monoclinic ZrMoO$_{4}$ (space group P2$_{1}$) by PET-OMAD-S (machine-learned potential) → lowest ω$_{opt}$(Γ) (< 0 if imaginary) 135.3 1/cm
Ag by DFT (LDA) → DOS near E$_{F}$ (about ±0.2 eV) 0.263 states/eV per atom, avg. Fermi velocity v$_{F}$ 14.19 10⁵ m/s
hexagonal Pd$_{3}$Pt$_{3}$GeSi$_{2}$ (space group P$\bar{6}$) by DFT-PBE → V/N 15.0 Å^3/atom
trigonal ordered MoSe$_{1.5}$Te$_{0.5}$ (space group P3m1), (0001) in-plane biaxial strain of -3%, no out-of-plane cell relaxation by PET-OMAD-S+D3(BJ) (machine-learned potential) → strain-induced change in total energy 26.37 meV/atom, mean biaxial stress (tension positive) -7.766 GPa
thortveitite-type Mn2P2O7 (space group C2/m) by DFT-r2SCAN → largest local spin magnetic moment μ$_{spin}$ 4.590 μ_B
ilmenite NaBiO3 (space group R-3), +3.6% shear strain between [11-20] and [1-100] by PBE+D3 → m$_{e}$* 0.35 m_0
TiN, ε = +1.5% along [111], all other strain components zero by PET-OMAD-S (machine-learned potential) → strain-induced change in total energy 3.026 meV/atom, uniaxial stress (tension positive) 6.879 GPa
CuGaS2 (space group P3m1), -3% biaxial strain in the (0001) plane by DFT (LDA) (remark: doubtful) → DOS near E$_{F}$ (about ±0.2 eV) 0.083 states/eV per atom
3R-CuAlO$_{2}$ by PET-OMat-S+D3(BJ) (machine-learned potential) → V/N 9.9 Å^3/atom [experiment: volume = 10.04 Å³/atom (diffraction)]
NaFeF3 (space group Cmcm), spins alternating (010) planes by DFT-PBE → largest local spin magnetic moment μ$_{spin}$ 3.410 μ_B, energy relative to the ferromagnetically initialized state -0.24 meV per Fe atom [experiment: NaFeF3 (Pnma): ordered moment = 4.246 μB (for Fe, 2 K, neutron powder diffraction)]
GeTiO3 (space group Pm-3m) by MACE-MPA-0 (machine-learned potential) → G$_{Hill}$ 59.93 GPa, Young's modulus (Voigt–Reuss–Hill average) 159.5 GPa, elastic modulus C$_{11}$ 271.9 GPa, elastic modulus C$_{12}$ 99.64 GPa, elastic modulus C$_{44}$ 46.84 GPa, VRH Poisson's ratio 0.331
tetragonal AlCu (space group P4/mmm), under biaxial strain of +2.25% in the (001) plane by MACE-MPA-0 (machine-learned potential) → strain-induced change in total energy 1.859 meV/atom, mean biaxial stress (tension positive) 0.939 GPa
monoclinic Ag$_{5}$CuSn$_{2}$ (space group Pm), [100] axis strained uniaxially by -0.5% by DFT-r2SCAN → DOS near E$_{F}$ (about ±0.2 eV) 0.242 states/eV per atom
Al3PAsSb (space group P3m1) by MS2 → m$_{e}$* 0.35 m_0
orthorhombic MgPbO$_{2}$ (space group Amm2) by rev-vdW-DF2 → density 7.591 g/cm³, average nearest-neighbor distance 2.157 Å, unit-cell edge length a 3.095 Å, b 3.084 Å, lattice constant c 12.08 Å, average nearest-neighbor distance at the 5-coordinate Pb site 2.537 Å
TiPtSe2Te2 (space group P3m1) by PBE+D3(BJ) (remark: doubtful: the average over energy may be far from the value at the Fermi level itself, and can even change the other way) → DOS near E$_{F}$ (about ±0.4 eV) 0.411 states/eV per atom
monoclinic Sr$_{2}$MnTeO$_{6}$ (space group C2/m) by PET-OMat-S (machine-learned potential) → V/N 13.5 Å^3/atom
H-phase Ti$_{2}$AlC by DFT-PBE → calculated energy band gap 0.00 eV [experiment: band gap = 0 eV (MAX phase, a metal, no gap)]
rhombohedral Nb$_{3}$V$_{3}$Sn$_{2}$ (space group R32) by MACE-MPA-0 (machine-learned potential) → ΔH$_{f}$ -0.11 eV atom⁻¹
rhombohedral InGaZnO$_{4}$ (space group R3m), under biaxial strain of +0.8% in the (0001) plane by r2SCAN+rVV10 → m$_{e}$* 0.22 m_0 [experiment: unstrained InGaZnO4 (amorphous): electron mass = 0.34 m_e]
RuNiGa2 (space group P4/mmm) by DFT (LDA) → V/N 12.4 Å^3/atom
tapiolite FeTa$_{2}$O$_{6}$, AFM, alternating (001) planes by mBJ → largest local spin magnetic moment μ$_{spin}$ 3.710 μ_B [experiment: FeTa2O6 (P42/mnm): ordered moment = 4.08 μB (for Fe)]
orthorhombic LaYHf$_{2}$O$_{7}$ (space group Imma) by DFT-PBEsol → unit-cell edge length a 7.448 Å, b 7.450 Å, lattice constant c 10.55 Å, density 7.904 g/cm³, average nearest-neighbor distance 2.118 Å, distance from oxygen to the closest atom in its first coordination shell 2.061 Å
C15 ZrV$_{2}$ (space group Fd$\bar{3}$m) by DFT-PBEsol → V/N 16.0 Å^3/atom [experiment: volume = 17.09 Å³/atom (diffraction)]
monoclinic VTaSi$_{4}$ (space group C2/m) by SevenNet-0 (machine-learned potential) → V/N 13.9 Å^3/atom
Zr3SeS5, sheet by DFT-PBEsol → calculated lowest direct bandgap 1.469 eV
trigonal CaSnPbCl$_{6}$ (space group P312), under biaxial strain of +2.4% in the (0001) plane by DFT-PBEsol → out-of-plane strain normal to (0001) -3.967 %
rhombohedral ordered Mg$_{0.5}$Zn$_{0.5}$O (space group R3m), (0001) in-plane biaxial strain of +1.6%, no out-of-plane cell relaxation by DFT-PBE → strain-induced change in total energy 5.387 meV/atom, mean biaxial stress (tension positive) 4.448 GPa
cubic Eu$_{2}$PtAu (space group Fm$\bar{3}$m), under biaxial strain of +1.2% in the (001) plane by DFT-PBEsol → density 12.53 g/cm³, average nearest-neighbor distance 3.106 Å, distance from gold to the closest atom in its first coordination shell 3.106 Å, d$_{max}$ from Au to its first coordination shell 3.106 Å, out-of-plane strain normal to (001) -1.454 %
orthorhombic ordered Ga$_{0.2}$Al$_{0.8}$Sb (space group Imm2), under biaxial strain of +1.5% in the (100) plane by DFT-PBEsol → d$_{max}$ from Ga to its first coordination shell 2.678 Å, out-of-plane strain normal to (100) -0.899 %
lonsdaleite Ge by DFT-PBE → unit-cell edge length a 4.057 Å, lattice constant c 6.683 Å, density 5.063 g/cm³, average nearest-neighbor distance 2.488 Å, shortest Ge nearest-neighbor distance 2.488 Å [experiment: Ge (P63/mmc): a = 3.986, c = 6.577 Å (nanostructure, synchrotron X-ray diffraction); Ge (cubic, Fd-3m): density = 5.323 g/cm³ (298 K)]
rhombohedral Fe$_{2}$CoPt (space group R3m) by DFT-PBE → unit-cell edge length a 2.695 Å, lattice constant c 24.70 Å, density 11.72 g/cm³, average nearest-neighbor distance 2.511 Å